Crystal & Symmetry & System & lab value & Functional & Result \\
\hline
InO4W & Cmmm & - & - & r2SCAN+DMFT at 600 K with no U on the anions & optical absorption edge of the insulator at α = 5 μm⁻¹ from dynamical mean-field theory 1.1 eV; α_sol (200 nm insulator film, DMFT) 53 %; DMFT absorption coefficient at 633 nm 4.7 per μm; DMFT-calculated reflectivity R at λ = 633 nm 14 % \\
CoFe6Ge & R-3m & j: 1.1, double counting: fixed, bands: r2scan, kelvin: 600 & - & r2SCAN+DMFT at 600 K with J = 1.1 eV and a fixed double counting & change in resistivity ρ on lowering the assumed scattering rate from Γ to Γ/10 5 %; thermoelectric power factor S²σ of the paramagnetic phase at 600 K from DMFT 0.2 μW/(cm K²); paramagnetic DMFT electronic thermal conductivity at 600 K 11.2 W/mK \\
AuIn3Zr4 & P4/mmm & - & - & r2SCAN meta-GGA & shear modulus of elasticity 42 GPa; elastic modulus (E) 112 GPa \\
HoVO3 & Pnma & - & - & r2SCAN+U & mean free path at which the normalized cumulative κph reaches 0.5 at room temperature in r²SCAN+U BTE calculations 58.0 nm; four-phonon scattering fraction for heat-carrying modes at room temperature from the Boltzmann transport equation with r2SCAN+U 6.4 % \\
CdGaSSb & Pmn21 & temperature: 300 & - & r2SCAN+rVV10 & lattice thermal conductivity along the c axis at room temperature (BTE, r2SCAN) 8.83 W/mK \\
beta-iron disilicide & - & - & thermal conductivity 12 W/(m K) (thermoelectric material), thermal conductivity 4 W/(m K) (β, 300 K, lattice part, n-type) & r2SCAN meta-GGA & a-axis lattice thermal conductivity at room temperature (r2SCAN, phonon BTE) 26.59 W/mK; component of the lattice thermal conductivity tensor along b at room temperature (DFT-r2SCAN, BTE) 26.92 W/mK; lattice thermal conductivity along the c axis at room temperature (BTE, r2SCAN) 27.23 W/mK; phonon MFP at 50% of cumulative κL at room temperature from the Boltzmann transport equation with r2SCAN 53.9 nm; average lattice thermal conductivity κL at room temperature without isotope scattering (Boltzmann transport equation, r2SCAN) 27.83 W/mK; proportion of the scattering of heat-conducting phonons due to four-phonon processes at room temperature with the r²SCAN meta-GGA 3.03 % \\
GeLi2O5Ti & P4/nmm & - & - & r2SCAN+U & density ρ 3.68 g cm⁻³; energy relative to the most stable decomposition products 5 meV per atom \\
full-Heusler Co2MnSn & - & (110)-oriented surface & - & r2SCAN meta-GGA & WF 4.48 eV \\
HfS4Sr2 & Pbam & - & - & r2SCAN meta-GGA & volume 24.9 Å³ per atom \\
Pd25Ge9 & P-3 & (11-20) surface & - & r2SCAN+rVV10 & WF 4.72 eV \\
HfSb & Cmcm & - & - & r2SCAN meta-GGA & calculated band gap 0.00 eV \\
Ba2HfTiO6 & P4mm & - & - & Meep, on r2SCAN with the gap of HSE06 & flat-lens zone efficiency at λ = 633 nm 33.6 % \\
Ba3Nb2S7 & I4/mmm & - & - & isotropic Eliashberg theory in PBEsol & isotropic Migdal–Eliashberg critical temperature 0.0 K \\
Ti3AlC4 & Pm-3m & - & - & r2SCAN meta-GGA & spread of the SC gap Δ(k) over the FS (r2SCAN, incl. any SOC correction) 27 %; intrinsic London penetration depth from r²SCAN, with any correction for spin-orbit coupling 50 nm; intrinsic coherence length ξ0 (r²SCAN, SOC-corrected where applicable) 463 nm; product λ⟨ω²⟩ of EPC constant and mean square phonon frequency in r2SCAN, with any SOC correction 981 meV²; logarithmic average phonon frequency ω_log in r2SCAN, including any spin-orbit correction 40.7 meV; thermodynamic critical magnetic field at 0 K 11 mT \\
HoPtGe & Pnma & - & - & DFT (PBEsol) & ωln 11.1 meV; clean-limit London penetration depth 60 nm; superconducting coherence length in the clean limit 697 nm; electron–phonon coupling constant times mean square phonon energy 80 meV² \\
BiTeI (bismuth tellurium iodide) & P3m1 & - & - & r2SCAN+D4 & magnetization M 0.00 μB/atom \\
BiSe2 (bismuth diselenide) & C2/m & temperature: 300 & - & HSE06+D3 & c-axis κl at room temperature obtained by solving the BTE at the HSE06 level 0.83 W/mK \\
H2Rh2Zn & I4/mmm & - & - & r2SCAN meta-GGA & volume 9.1 Å³ per atom \\
Ag4Al6Ba & P-6m2 & - & - & phonons alone in r2SCAN, at 300 K & electronic mean free path ℓ at room temperature 11.5 nm; intrinsic (phonon-limited) resistivity ρe-ph at room temperature (r²SCAN plus SOC correction, if any) 19.66 μΩ·cm \\
Ca2Mn3O8 & C2/m & - & ordered moment 2.5 μB (for Mn, 4 K, neutron powder diffraction) & r2SCAN meta-GGA & largest site-resolved magnetic moment 2.51 μ_B; net magnetization 0.00 T; E(lowest non-FM order) − E(FM) -11 meV per magnetic atom \\
ordered Mg0.2Zn0.8Te & P3m1 & - & - & HSEsol & calculated min. direct gap 2.20 eV; calculated Eg (with SOC) 1.89 eV; density ρ 5.30 g cm⁻³; energy relative to the most stable decomposition products 15 meV per atom \\
kyanite (Al2O5Si) & P-1 & temperature: 300, grain: 20 & thermal conductivity 14.2 W/(m K) (kyanite, polycrystal, 298 K) & DFT (PBEsol) & largest principal value of the PBEsol BTE lattice thermal conductivity tensor at room temperature 25.29 W/mK; directionally averaged isotopically pure lattice thermal conductivity κ_lat at room temperature from the Boltzmann transport equation with the PBEsol functional 22.12 W/mK; τ_4ph⁻¹/τ_tot⁻¹ of heat-carrying modes (300 K, BTE, PBEsol) 2.1 %; phonon mean free path at 50% cumulative lattice thermal conductivity at room temperature (BTE, PBEsol) 88.2 nm; lattice thermal conductivity along the a axis at room temperature from the Boltzmann transport equation with the PBEsol functional 23.11 W/mK; lattice thermal conductivity along the b axis at room temperature from the Boltzmann transport equation with PBEsol 20.58 W/mK \\
CoCuSc2Sn2 & P3m1 & - & - & DFT (PBEsol) & shear modulus of elasticity 48 GPa; elastic modulus (E) 125 GPa \\
1T-rhodium ditelluride & P-3m1 & - & - & the bands' velocities (r2SCAN, with PBEsol's spin-orbit correction) & plasma frequency (r2SCAN, with any SOC correction) 4.65 eV \\